Computed values

rev-vdW-DF2 run on HPbOCl (Pnma, #62) finished: cell volume per atom = 17.4 Å3/atom; vs observed: volume 17.33 Å³/atom (diffraction)
DFT (PBEsol) run on LuZnFeO4 (R3m, #160) finished: total magnetic moment per atom = 0.40 Bohr magnetons per atom
DFT-LDA run on NaCrO2 (C2/m, #12) finished: cell volume per atom = 9.5 Å3/atom
DFT (PBEsol) run on pyrite-type RuS2 (Pa-3), +0.75% biaxial strain in the (001) plane finished: cell volume per atom = 14.6 Å3/atom; vs observed: unstrained RuS2 (Pa-3): volume 14.72 Å³/atom (diffraction)
r2SCAN+D3(BJ) run on Hf2ZrTiS2Se6 (Cm), +0.75% biaxial strain in the (100) plane finished: cell volume per atom = 24.0 Å3/atom
DFT (PBEsol) run on ordered Si0.5Ge0.5 (Pm, #6) finished: theoretical Eg^dir = 0.393 eV
DFT (PBEsol) run on Cs2PtH3F3 (Fmm2, #42) finished: cell volume per atom = 18.8 Å3/atom
PET-OMAD-S (machine-learned potential) run on HfZrSiGe (Pm, #6) finished: ΘD (elastic) = 365.8 K